{"formula": "monoclinic TaWMo2C4", "sg": "P2/m, No. 10", "xc": "HSE06 hybrid DFT", "E_f [eV/atom]": -0.01}
{"formula": "tetragonal LiLaCoAl2", "sg": "P4/mmm, No. 123", "xc": "SevenNet-l3i5 (machine-learned potential)", "single-crystal elastic constant C44 [GPa]": 26.08, "VRH Poisson's ratio": 0.339, "polycrystalline longitudinal elastic wave velocity vl [km/s]": 4.647, "polycrystalline shear wave velocity [km/s]": 2.294, "elastic-constant Debye temperature TD [K]": 287.4}
{"formula": "geversite (PtSb2)", "case": "under biaxial strain of -1.5% in the (001) plane", "xc": "mBEEF", "atomic volume [Å^3/atom]": 21.7, "experiment": "unstrained PtSb2 (Pa-3): volume 22.28 Å³/atom (diffraction)"}
{"formula": "rhombohedral In5N2P2Sb", "sg": "R3m, No. 160", "xc": "r2SCAN meta-GGA", "atomic volume [Å^3/atom]": 22.9}
{"formula": "tetragonal BaLa2YRu", "sg": "P4/mmm, No. 123", "xc": "DFT (PBEsol)", "remark": "without LO-TO splitting", "highest-frequency Γ mode without LO–TO splitting [1/cm]": 154}
{"formula": "orthorhombic In3SbP2As2", "sg": "Amm2, No. 38", "xc": "r2SCAN meta-GGA", "lowest optical phonon frequency at Γ (imaginary shown as negative) [1/cm]": 28.83}
{"formula": "tetragonal YInP2O8", "sg": "I-4m2, No. 119", "xc": "HSE06 hybrid DFT", "remark": "doubtful: it includes the strain energy of another functional's geometry", "mixing energy relative to YPO4 and InPO4 in the I41/amd structure [meV per atom]": 8.195}
{"formula": "orthorhombic InGa2Sb3", "sg": "Pmm2, No. 25", "xc": "HSE06 hybrid DFT", "computed smallest direct gap [eV]": 0.450}